| Crystal | Symmetry | Case | Functional | Remark | Result | experiment |
|---|---|---|---|---|---|---|
| CaPb4S5 | Immm | - | PBEsol | - | mean electron effective mass 0.25 electron masses | - |
| ordered Hf0.5Ti0.5Ni3 | Cmmm | - | r2SCAN | - | lowest optical phonon at the zone centre (negative if imaginary) 102.2 cm⁻¹ | - |
| Au5SiSb | P4/mmm | - | PBEsol | - | lowest optical phonon at the zone centre (negative if imaginary) 48.85 cm⁻¹; resistivity from phonons at 300 K (in the basal plane) 16.13 μΩ cm; resistivity from phonons at 300 K (along c) 38.28 μΩ cm; electron-phonon coupling constant λ 0.458; electrons' mean free path at 300 K 8.264 nm | - |
| ordered W0.5Mo0.5S1.5Se0.5 | P3m1 | at 2 GPa | DD-r²SCANH | - | computed band gap 1.1 eV | - |
| Sc6Al2O | Fm-3m | - | SevenNet-0 (machine-learned potential) | - | lowest optical phonon at the zone centre (negative if imaginary) 71.20 cm⁻¹ | - |
| Rb4I3BrF4 | Amm2 | - | CAM-B3LYP | - | computed band gap 5.6 eV | - |
| TaSe2 | R-3m | - | optPBE-vdW | without LO-TO splitting | highest zone-center phonon frequency 255 cm⁻¹ | - |
| RhB | P63/mmc | - | PBEsol | - | bulk modulus 303 GPa | - |
| Zr3SSe5 | P3m1 | at 2 GPa | HSE06+D3(BJ) | - | computed smallest direct gap 1.548 eV | - |
| AgHg2AlS4 | I-42m | - | SCAN | doubtful: it includes the strain energy of another functional's geometry | formation energy -0.5 eV per atom | - |
| Zn | R-3m | - | PET-OMAD-S (machine-learned potential) | - | volume 14 Å³ per atom | Zn (P63/mmc): volume = 15.21 Å³/atom (diffraction) |
| VMoGe4 | C2/m | - | PET-OMat-S (machine-learned potential) | - | bulk modulus 144 GPa | - |